Calculations on LaNi3B2 [P6/mmm] with DFT-r2SCAN yield a calculated density of 7.94 g/cm3, a formation energy with respect to competing phases of 157 meV/atom, a crystal binding energy relative to isolated atoms of 5.36 eV atom⁻¹ and a density of states at the Fermi energy of 0.79 per eV per atom.
Calculations on Ag2VO4 [C2/m] with DFT-r2SCAN yield a calculated density of 5.96 g/cm3, a formation energy with respect to competing phases of 43 meV/atom and a crystal binding energy relative to isolated atoms of 4.45 eV atom⁻¹.
With r²SCAN+rVV10, we obtain for monoclinic Mn<sub>2</sub>PN<sub>3</sub> [Cc] a theoretical E<sub>gap</sub> of 1.65 eV.
With DFT-HSE06, we obtain for trigonal ThSnI<sub>6</sub> [P-31c] a theoretical E<sub>gap</sub> of 3.32 eV.
Calculations on EuNbO3 [Pm-3m] with DFT-PBE yield a maximum on-site magnetic moment of 6.79 μ_B, a μ_0M_s of 1.20 T, a magnitude of the spin polarisation P at the Fermi energy of 16 % and a ferromagnetic stabilization energy relative to the lowest competing magnetic order of 2 meV per magnetic atom.
Calculations on hexagonal Cs<sub>2</sub>CO<sub>3</sub> [P6<sub>3</sub>/mmc] with DFT-r2SCAN yield a mean atomic volume of 21.5 Å^3/atom. Experimentally, Cs2CO3 (P21/c) has a volume of 21.21 Å³/atom (diffraction).
With r²SCAN+rVV10, we obtain for orthorhombic CdPoO<sub>3</sub> [Pnma] a calculated density of 8.71 g/cm3 and a crystal binding energy relative to isolated atoms of 3.70 eV atom⁻¹.
With r²SCAN+rVV10, we obtain for Bi4Th3O11I2 [Cm] a magnetization M of 0.00 μB per atom.